Crystal  Symmetry  Case  Method  Remark  Result  measured
TiMo4  C2/m, No. 12  biaxially strained by +1% in the (010) plane  r²SCAN  -  density of states within about 0.2 eV of the Fermi level 0.596 states/eV per atom; energy relative to the unstrained cell 3.101 meV/atom; mean in-plane stress, positive in tension 3.409 GPa  -
ordered W0.5Mo0.5O2  Amm2, No. 38  -  rev-vdW-DF2  -  hole mass (harmonic mean over directions) 0.492 m_e  -
Li2MnSiSe4  I-42m, No. 121  biaxially strained by +1.5% in the (001) plane  HSE06  -  largest spin moment on one atom 4.522 μB; energy relative to the unstrained cell 2.022 meV/atom; mean in-plane stress, positive in tension 0.915 GPa  -
GaAl3P3Bi  R3m, No. 160  -  HSE06  -  density 4.097 g/cm³; mean distance to the nearest neighbour 2.436 Å; lattice constant a 8.041 Å; lattice constant c 9.827 Å; mean distance from the Bi site to its 4 nearest neighbours 2.613 Å  -
LaSc2Si4  Immm  -0.5% biaxial strain in the (001) plane  r²SCAN  -  longest distance from Sc to its first shell of neighbours 2.876 Å; strain normal to the (001) plane 0.225 %  -
MoAg  Pmma, No. 51  in the unit cell of MoPt  LDA  -  calculated band gap 0.0 eV  -
elpasolite Cs2NaScCl6  -  in the unit cell of Cs2NaTbCl6  PBEsol  doubtful  mean electron effective mass 3.15 m_e  -
Au2InBi2  P6_3/mmc, No. 194  -  rSCAN  -  density of states within about 0.2 eV of the Fermi level 0.347 states/eV per atom  -
FeAu2Ga  Fm-3m  -  vdW-DF-C09  not the ground state  calculated band gap 0.0 eV  -
Fe4Co3Mn  Pmmm  on the lattice of Fe4Pt3Mn  HISS  -  net magnetic moment 2.9 μB/atom  -
Sn3Cd3S2Te4  Pm, No. 6  -  r²SCAN  -  density of states within about 0.4 eV of the Fermi level 0.144 states/eV per atom  -
TaRh2B4  Immm, No. 71  -  BLYP  -  density of states within about 0.2 eV of the Fermi level 0.253 states/eV per atom  -
layered perovskite K2SrTa2O7  -  -3% uniaxial strain parallel to [110]  PET-MAD-S 1.6 (machine-learned potential)  -  volume 14 Å³/atom  unstrained K2SrTa2O7 (I4/mmm): volume = 14.42 Å³/atom (diffraction)
Cd6TiO8  Fm-3m, No. 225  at 6 GPa  r²SCAN  -  mean electron effective mass 0.23 m_e  -
CsNiBr3  P6_3/mmc, No. 194  -  r²SCAN  -  formation energy -1.4 eV/atom  -
Al3B4N7  R3m, No. 160  -0.5% uniaxial strain parallel to [11-20]  r²SCAN  doubtful  mean electron effective mass 0.42 m_e  -